Mg2In2Br5Cl [I4/mmm]; DFT (PBEsol); average volume per atom: 28 Å³/atom
Nb2CrMn [Fm-3m]; SCAN; average volume per atom: 14 Å³/atom
LiCuS [P6_3/mmc]; r2SCAN meta-GGA; average volume per atom: 15 Å³/atom
NbP2 (niobium diphosphide) [C2/m]; PET-OMat-S (machine-learned potential); average volume per atom: 16 Å³/atom
CdZnSSe [P3m1], -0.8% biaxial strain in the (0001) plane; HSE06 hybrid DFT; average volume per atom: 24 Å³/atom
AlGeO3 [P-31m]; optPBE-vdW; average volume per atom: 12 Å³/atom
PtCu3 [Pm-3m], +2.4% biaxial strain in the (001) plane; MEAM (force field); average volume per atom: 13 Å³/atom
AuGaTe2 [I-42d]; HSE06 hybrid DFT; average volume per atom: 30 Å³/atom
Mg3Zn2O5 [Immm], at 4 GPa; PET-OMat-S (machine-learned potential); average volume per atom: 10 Å³/atom
rock-salt gallium phosphide [Fm-3m]; r2SCAN+SOC; average volume per atom: 17 Å³/atom [expt.: GaP (F-43m): volume = 20.24 Å³/atom (diffraction)]
HfZrNiGa3 [R3m]; SevenNet-0 (machine-learned potential); average volume per atom: 16 Å³/atom
Ba2HfOS3 [Immm]; optB88-vdW; average volume per atom: 24 Å³/atom